According to r2SCAN+rVV10, the full-Heusler MnNi2Sb(110) surface (8.4 Å thick) has a computed band gap of 0.0 eV.
At the r2SCAN+D4 level, the Cd2PCl(11-20) surface in R3m (6.5 Å thick) shows a computed band gap of 1.7 eV.
In the lab, GeSe (Pnma) shows a band gap of 1.13 eV (single crystal, room-temperature absorption). At the LDA level, rock-salt GeSe in Fm-3m shows a computed band gap of 0.0 eV.
According to PBE, the (100) surface of SnCd2Te3 in I4/mmm (4.4 Å film) has a computed band gap of 1.0 eV.
When bulk Ga0.5In0.5P (alloy, F-43m) is measured, the band gap is 1.9 eV (298 K, direct, random alloy (disordered Ga/In)). At the PBEsol level, the chalcopyrite InGaP2(110) surface in I-42d (6.0 Å thick) shows a computed band gap of 0.5 eV.
According to HSE06@PBE, SnGeBr2I2 in P2/m has a computed band gap of 2.3 eV.
At the LDA level, HfSnS4 in Pc shows a computed band gap of 0.3 eV.
According to PBEsol, In2GaAlSe6 in R3 has a computed band gap of 0.0 eV.
At the PBEsol level, the Cu3Au-type TiZn3(111) surface (8.9 Å thick) shows a computed band gap of 0.0 eV.
At the LAK level, Pb2TeS in P4/mmm shows a computed band gap of 0.7 eV.
In the lab, Sb (amorphous) shows a band gap of 0.1 eV. At the r2SCAN level, antimony (Sb) in Fm-3m shows a computed band gap of 0.0 eV.
At the HSE06@PBE level, B6P5N in P31m shows a computed band gap of 1.7 eV.
According to PBE, a nanosheet of Bi2Se2Te has a computed band gap of 1.1 eV.
At the HSE06@PBE level, a sheet of brucite MgH2O2 in P-3m1 (3 layers) shows a computed band gap of 5.1 eV.
At the WC level, the NbW(010) surface in Cmmm (11.2 Å thick) shows a computed band gap of 0.0 eV.
As measured, Rb2TeCl6 (Fm-3m) has an optical gap of 2.38 eV (300 K, diffuse reflectance). At the r2SCAN level, vacancy-ordered double perovskite rubidium hexachlorotellurate shows a computed band gap of 2.8 eV.
According to PBE0@PBE, the SnHfO4(110) surface in I41md (7.3 Å thick) has a computed band gap of 4.8 eV.
At the HSE06@PBE level, a sheet of GeAsSe in Pnna (1 layer) shows a computed band gap of 2.7 eV.
Experimentally, bulk AuCu3 (Pm-3m) has a band gap of 0 eV (a metal, no gap). According to MS2, the (111) facet of auricupride (AuCu3) (6.5 Å thick) has a computed band gap of 0.0 eV.
In the lab, bulk GeTe (R3m) shows an optical gap of 0.8 eV (crystalline, approximate absorption edge, probably Burstein-shifted above the true gap). According to PW91, the rhombohedral germanium telluride(11-20) surface (6.3 Å thick) has a computed band gap of 0.6 eV.
Experiment gives In0.75Ga0.25P (P63mc) a band gap of 1.6 eV (nanostructure, 10 K, photoluminescence assigned to band-to-band emission). At the GW (G₀W₀@PBE) level, In3GaP4 in P-43m shows a computed band gap of 1.4 eV.
At the r2SCAN+rVV10 level, the Al2NP(11-20) surface in P3m1 (7.0 Å thick) shows a computed band gap of 1.9 eV.
At the optB86b-vdW level, a (001)-cut slab of Mo2Fe (t_film ≈ 13 Å, surface ∥ parent {110}_cubic) shows a computed band gap of 0.0 eV.
At the HSE06 level, the InGa2SbAs2(11-20) surface in P3m1 (8.6 Å thick) shows a computed band gap of 1.4 eV.
According to r2SCAN, Cd4SeS2Te in Pmm2 has a computed band gap of 0.9 eV.
As measured, bulk Re2B (hexagonal) has a band gap of 0 eV (a metal, no gap). According to LDA, the Re2B(101) surface in I4/mcm (7.0 Å thick) has a computed band gap of 0.0 eV.
According to r2SCAN+D3(BJ), Na6ZnGe2 in C2/m has a computed band gap of 0.0 eV.
According to PBEsol+D3, the Ag2AlGaAs2I2(100) surface in C2 (6.1 Å thick) has a computed band gap of 1.2 eV.
According to r2SCAN, PbCdS2 in P4/mmm has a computed band gap of 0.0 eV.
Measurements on bulk Fe (phase not stated) find a band gap of 0 eV (a metal, no gap). According to PBEsol, the epsilon-iron(0001) surface (5.8 Å thick) (remark: doubtful) has a computed band gap of 0.0 eV.
In experiments on bulk Sb2S3 (Pnma), the band gap is 1.78 eV (298 K, direct). At the HSE06@PBE level, a sheet of Sb2S3 in C2/m (2 layers) shows a computed band gap of 1.7 eV.
According to r2SCAN, the CoNiSi4(100) surface in Pmmn (5.6 Å thick) has a computed band gap of 0.0 eV.